Simulation summary

hexagonal aluminum carbide Al2C (P6_3/mmc, No. 194); HISS; computed minimum direct band gap 1.377 eV
C54 Ge2Ti, (001)-plane biaxial strain: +0.5%; LDA; V/N 15.3 Å³/atom; vs expt.: unstrained Ge2Ti (Fddd): volume = 15.97 Å³/atom (diffraction)
CsNdS2 (R-3m); r2SCAN0; magnetic moment per atom 0.75 Bohr magnetons per atom
BaSiF6 (R-3m), +3% uniaxial strain along [0001], other dimensions held; r2SCAN+SOC; strain energy per atom 4.364 meV atom⁻¹; σ (uniaxial, tension positive) 3.329 GPa
monoclinic ordered Ba0.2Ca0.8O (C2/m, No. 12); rigid-ion Morse (force field); V/N 14.9 Å³/atom
cubic intermetallic MgNbOsGa (F-43m, No. 216); HSE06; lowest optical-branch frequency at the BZ center (negative for an imaginary mode) 165.3 1/cm
tetragonal CGe3Pb4 (P-4m2, No. 115); AM05; V/N 28.5 Å³/atom
trigonal ordered MoS0.75Se0.5Te0.75 (P3m1, No. 156); SCAN (remark: doubtful: it includes the strain energy of another functional's geometry); formation energy -0.58 eV/atom
tetragonal BO4V (I4_1/amd, No. 141); PBEsol; lowest optical-branch frequency at the BZ center (negative for an imaginary mode) 135.9 1/cm
orthorhombic lanthanum copper silicide La2Cu3Si (Pmm2, No. 25); PBEsol; V/N 20.4 Å³/atom
monoclinic ordered Cd0.75Hg0.25S0.75Te0.25 (Pc, No. 7); PBEsol; reciprocal of the direction-averaged inverse hole effective mass 0.201 m_0; isotropic shear modulus μ (Hill approximation) 15.74 GPa; Young's modulus (Voigt–Reuss–Hill average) 43.09 GPa; maximum zone-centre vibrational frequency of the computational cell 283.3 1/cm; mixing energy relative to Hg4S3Te and Cd4S3Te in the Pmn21 structure 2.437 meV atom⁻¹; ν_VRH 0.369
hexagonal Br2HY (P6_3/mmc, No. 194); CAM-B3LYP; computed minimum direct band gap 7.618 eV